When NaCdIrH6 (space group F-43m, No. 216) (7.5 GPa) is calculated with GGA-PBEsol, the calculated energy gap is 3.04 eV.
We ran GW (G0W0 from r²SCAN) on GaAlN2 (space group P-4m2) (-0.8% biaxial strain in the (001) plane) (remark: doubtful: the differences between the cells may be largely numerical noise or rounding) and found that its calculated energy gap is 4.48 eV.
We ran r²SCAN0 on MgCd5Te6 (space group R3) and found that its calculated energy gap is 2.77 eV.
We ran DFT-LDA on BiAlPAs (space group P-4m2, No. 115) and found that its calculated energy gap is 0.00 eV.
We ran M06 on Na2GeMoN4 (space group I-4, No. 82) (under uniaxial strain of -1.6% in the [001] direction) and found that its calculated energy gap is 3.76 eV.
When mercury selenide (space group Pnma, No. 62) is calculated with HSE12s+SOC, the calculated energy gap is 0.83 eV. In the lab, HgSe (F-43m) shows a band gap of 0.0 eV (zero-gap material).
We ran GGA-PBEsol on TeSe (space group C2, No. 5) (remark: doubtful: the gap is so narrow that the bands may be crossed or inverted) and found that its calculated energy gap is 0.07 eV. Experiment gives Se0.5Te0.5 (alloy, P3121) an optical gap of 0.75 eV (approximate, nominal composition, optical absorption).
When Ge2Si3C3 (space group P3m1, No. 156) is calculated with r2SCAN meta-GGA, the calculated energy gap is 0.00 eV.
When tellurium dioxide (space group C2, No. 5) (under biaxial strain of +3% in the (100) plane) is calculated with DFT-LDA, the calculated energy gap is 2.97 eV. Experiment gives unstrained TeO2 (amorphous) an optical gap of 3.44 eV.
We ran vdW-DF3-opt2 on Ru2NiAl3 (space group P-3m1, No. 164) (under biaxial strain of +3% in the (0001) plane) and found that its calculated energy gap is 0.00 eV.
We ran optB88-vdW on Hg3TeS2 (space group C2) and found that its calculated energy gap is 0.72 eV.
When LuAlBr5Cl (space group P1, No. 1) is calculated with HSE06+D3, the calculated energy gap is 4.91 eV.
When BaCaNi (space group P21/m) (+1% uniaxial strain along [100]) is calculated with HSE06 hybrid DFT, the calculated energy gap is 0.00 eV.
When La3Zr2N4 (space group P-3m1) is calculated with OFR2, the calculated energy gap is 0.00 eV.
We ran HSE06 hybrid DFT on BaSrAuO2I (space group C2/m, No. 12) and found that its calculated energy gap is 3.44 eV.
When cadmium telluride (space group P63/mmc, No. 194) is calculated with HSE06 hybrid DFT, the calculated energy gap is 0.00 eV. In the lab, CdTe (F-43m) shows a band gap of 1.49 eV (300 K).
When BaAg2P4 (space group Fddd, No. 70) is calculated with HSEsol, the calculated energy gap is 0.31 eV.
When FeCo4Pd (space group P2/m) is calculated with PBEsol+SOC, the calculated energy gap is 0.00 eV.
When CaTlInBr2Cl2 (space group Cm, No. 8) is calculated with evGW0@r²SCAN, the calculated energy gap is 4.70 eV.
When ordered Hf0.5Ti0.5S3 (space group Pm, No. 6) is calculated with DD-r²SCANH, the calculated energy gap is 1.59 eV.
When Ti6In2ON (space group Fm-3m) is calculated with HSE06 hybrid DFT, the calculated energy gap is 0.00 eV.
When MgPbF6 (space group Fm-3m, No. 225) is calculated with DD-r²SCANH, the calculated energy gap is 9.17 eV.
When ZnO (space group P3m1) is calculated with HSE06 hybrid DFT, the calculated energy gap is 2.42 eV. In experiments on ZnO (hexagonal), the band gap is 3.2 eV (300 K, direct).
When ordered Sc0.5Al0.5N (space group Pmmn, No. 59) is calculated with HSE12, the calculated energy gap is 2.31 eV.
We ran M08-HX on Rb3K3Hg3Te2Se (space group Imm2, No. 44) (3 GPa) and found that its calculated energy gap is 4.55 eV.
When Ba2BiNbO6 (space group C2/m, No. 12) is calculated with SCAN+rVV10, the calculated energy gap is 2.33 eV. When Ba2BiNbO6 (double perovskite, R-3) is measured, the band gap is 2.8 eV (film, 300 K, UV-vis-NIR absorption).
We ran HSE06 hybrid DFT on ReSeTe (space group P3m1, No. 156) (at the lattice parameters of CrSeTe) and found that its calculated energy gap is 0.00 eV.
We ran HSE06 hybrid DFT on Mg2AlGa3O8 (space group R-3m, No. 166) and found that its calculated energy gap is 5.38 eV.
When SrAg2AlGe (space group Imm2) is calculated with r²SCAN+SOC, the calculated energy gap is 0.00 eV.
When WMoSSe3 (space group Pmn21) is calculated with TASK, the calculated energy gap is 1.16 eV.
We ran HSE06 hybrid DFT on La3GeS2 (space group Immm, No. 71) and found that its calculated energy gap is 0.00 eV.
When ordered Mg0.75Zn0.25O (space group P3m1, No. 156) (under uniaxial strain of -1% in the [0001] direction) is calculated with DFT-LDA, the calculated energy gap is 2.14 eV.